DFT results

Crystal; Space group; System; Theory; Remark; Result; experiment
TaVSiC3; #156; -; SCAN+rVV10; -; mean density of states in a window of roughly ±0.2 eV centred on EF 0.437 states/eV per atom; -
C40 CrSi2; -; -; LAK; -; volume per atom 11.7 Å^3/atom; volume 12.02 Å³/atom (diffraction)
δ-Pd2Al3; P-3m1; +1% biaxial strain in the (11-20) plane; DFT-HSE06; -; lowest optical phonon frequency at Γ (imaginary shown as negative) 141.8 cm⁻¹; -
Rb3AuC4N4; #161; -; DFT-PBEsol; -; B0 13 GPa; -
Ba3SiSeS3O; R3m; -; r2SCAN+D3(BJ)-ATM; -; "⟨ε∞⟩ 4.336; directionally averaged long-wavelength refractive index 2.082; birefringence (ne − no) -0.157"; -
TiGaAl; P-6m2; -; DFT-PBEsol; -; lowest optical phonon frequency at Γ (imaginary shown as negative) 82.01 cm⁻¹; -
InB4PSb2As2; P1; -; DFT-PBEsol; -; formation enthalpy 0.21 eV atom⁻¹; -
Na2Cu2SeTe; #187; -; DFT-PBEsol; -; "arithmetic mean of the Voigt and Reuss shear moduli 20.28 GPa; Hill Young's modulus EH 51.84 GPa; elastic stiffness coefficient c11 118.6 GPa; elastic stiffness coefficient c12 57.64 GPa; elastic stiffness coefficient c13 15.16 GPa; elastic stiffness coefficient c33 31.47 GPa"; -
Ag2HgSiS2Se2; #5; -; vdW-DF2; -; volume per atom 27.0 Å^3/atom; -
Li2H4O2BrI; #25; +0.5% uniaxial strain parallel to [001]; DFT (LDA); -; volume per atom 12.9 Å^3/atom; -
Sr2As2O2S3; #12; -; DFT-PBEsol; without LO-TO splitting; highest-frequency Γ mode without LO–TO splitting 699 cm⁻¹; -
La2Co4AsP3; #38; -; DFT-r2SCAN; -; magnetic moment per atom 0.33 Bohr magnetons per atom; -
NbRh3In2; #123; -; SevenNet-0 (machine-learned potential); "doubtful: it relaxed to a cell whose proportions differ from the given one's by over 8%; without LO-TO splitting"; highest-frequency Γ mode without LO–TO splitting 177 cm⁻¹; -
InGaAl3Sb5; #160; -; PET-MAD-S 1.6 (machine-learned potential); -; formation enthalpy -0.24 eV atom⁻¹; -
MgVI4; R-3m; +1.2% uniaxial strain along [11-20]; r2SCAN+rVV10; -; maximum local spin moment 2.821 μ_B; -
La2InGaO6; #148; -; DFT-PBEsol; doubtful: the cell and its end members may not have kept one structure; excess enthalpy over a mechanical mixture of R-3c LaGaO3 and R-3c LaInO3 9.937 meV atom⁻¹; -
BaCoO2; #63; -; MACE-MPA-0 (machine-learned potential); doubtful: it relaxed to a cell whose proportions differ from the given one's by over 8%; lowest optical phonon frequency at Γ (imaginary shown as negative) 59.05 cm⁻¹; -
BaScSi; #129; -; DFT-PBEsol; -; volume per atom 27.9 Å^3/atom; -
Hf2Zr2CN3; #164; -; r2SCAN+rVV10; -; mean density of states in a window of roughly ±0.2 eV centred on EF 0.249 states/eV per atom; -
ZrTiCu4In2; P4/mmm; -; DFT-HSE06; -; "mean density of states in a window of roughly ±0.2 eV centred on EF 0.359 states/eV per atom; arithmetic mean of the Voigt and Reuss shear moduli 62.61 GPa; Hill Young's modulus EH 160.8 GPa; elastic stiffness coefficient c11 225.0 GPa; elastic stiffness coefficient c12 49.82 GPa; elastic stiffness coefficient c13 99.56 GPa"; -
Mg4TaNbN6; Cm; +2.4% biaxial strain in the (100) plane, other dimensions held; DFT-PBEsol; -; static dielectric constant ε0 11.0; -
NbWSiC3; #156; +1.6% equibiaxial strain in (10-10), other strain components zero; DFT-HSE06; -; "mean density of states in a window of roughly ±0.2 eV centred on EF 0.286 states/eV per atom; strain energy 11.07 meV atom⁻¹; mean biaxial stress (tension positive) 8.687 GPa"; -
ZrPdSi2; R-3m; -; MS2; -; volume per atom 16.1 Å^3/atom; -
CaCo2Ge2; #139; -; optB88-vdW; doubtful: it includes the strain energy of another functional's geometry; formation enthalpy -0.47 eV atom⁻¹; -
Ge2TeS2; Cc; -; DFT-PBEsol; -; CBM effective mass 0.84 m₀; -
SeO2; #26; +3% uniaxial strain parallel to [010]; HSE06+D3; -; longest O bond length in the first coordination shell 1.793 Å; -
K2Rb2SeSO6; P3m1; -; DFT-PBEsol; -; static dielectric constant ε0 9.4; -
BaSe3; #63; -; DFT-PBEsol; -; formation enthalpy -1.00 eV atom⁻¹; -
TiTaNi2Si2; Amm2; -; MACE-MPA-0 (machine-learned potential); doubtful: it relaxed to a cell whose proportions differ from the given one's by over 8%; formation enthalpy -0.40 eV atom⁻¹; -
NbWSe2Te2; #156; -; r2SCAN+rVV10; -; "ρ 7.961 g/cc; mean NN distance 2.633 Å; lattice constant a 3.493 Å; c-axis lattice parameter 13.62 Å; ⟨dNN⟩ (Nb site, 6-fold coordination) 2.685 Å"; -
NbV3O10; #1; -; SevenNet-0 (machine-learned potential); -; volume per atom 20.3 Å^3/atom; -
MgSc2Zr; #123; -; DFT-PBEsol; -; "directionally averaged resistivity–mean free path product 13.58 10⁻¹⁶ Ω m²; bulk resistivity × MFP, basal plane 11.24 10⁻¹⁶ Ω m²; out-of-plane (c-axis) ρλ product 23.32 10⁻¹⁶ Ω m²; Poisson's ratio (Voigt–Reuss–Hill average) 0.274; longitudinal sound velocity vl (polycrystalline) 5.198 km s⁻¹; polycrystalline shear wave velocity 2.902 km s⁻¹"; -